First-principles data

crystal	symmetry	system	theory	remark	result	expt.
IrPTe	R3	-	HSE06	-	enthalpy of formation -0.70 eV/atom	-
SnTa2O6	R3m	-	r2SCAN	-	volume 13.6 Å3/atom	SnTa2O6 (Cc): volume 12.85 Å³/atom (diffraction)
ZnWN2	R3m	-	HSE06 with spin-orbit coupling where it matters, at 300 K	-	HSE06 electron DOS mass 1.03 m_e	-
wurtzite beryllium sulphide	-	-	HSE06	-	calculated band gap 4.66 eV	BeS (F-43m): band gap 5.5 eV
orthorhombic antiperovskite Sr$_3$SiO	-	-	r2SCAN	-	bulk modulus B$_0$ 50 GPa	-
Sc$_4$Nb$_5$C$_4$N$_5$	P$\bar{3}$m1	-	linear response in PBEsol	-	electron-phonon coupling constant 0.75	-
Sc$_5$Zr$_4$TiCo$_5$Ni$_5$As$_{10}$	R3m	-	r2SCAN	-	Young's modulus (Y) 208 GPa	-
Li10Au3Zn4GaAl2As10	C2	(150) surface	r2SCAN	-	γ$_{surf}$ 0.58 J m⁻²	-
Sn2TeSe	Pmc21	temperature: 300	Boltzmann equation in r2SCAN+rVV10	-	κ$_l$,avg (300 K, phonon BTE, r2SCAN) 1.12 W/m·K; smallest principal value of the lattice thermal conductivity tensor at 300 K from the Boltzmann transport equation with r²SCAN 0.67 W/m·K; lattice thermal conductivity anisotropy ratio κ$_{max}$/κ$_{min}$ at 300 K (BTE, r2SCAN) 2.63; mean fractional phonon linewidth at T = 300 K from r²SCAN Boltzmann transport calculations 2.32 %; proportion of κ$_L$ due to wave-like phonon tunnelling at 300 K (Boltzmann equation, r2SCAN) 6.43 %	-
Al$_8$Si$_{15}$As$_9$	P$\bar{4}$m2	-	r2SCAN	-	modulus of rigidity (G) 45 GPa; Young's modulus (Y) 114 GPa	-
LiMgTi$_2$NbC$_2$O$_3$	R3m	-	r2SCAN	-	density ρ 4.84 g/cm^3; formation energy with respect to competing phases 53 meV atom⁻¹; cohesive energy per atom 6.32 eV/atom; total density of states (TDOS) at E$_F$ 0.15 per eV per atom	-
orthorhombic SrCuO$_2$	-	-	Boltzmann equation in r2SCAN+U	without scattering by spins	maximum-to-minimum directional phonon thermal conductivity ratio at 300 K from r²SCAN+U 2.1; lattice thermal conductivity along the least conductive direction at 300 K (r2SCAN+U) 5.24 W/m·K; average lattice thermal conductivity at 300 K from the Boltzmann transport equation with r2SCAN+U 7.62 W/m·K	-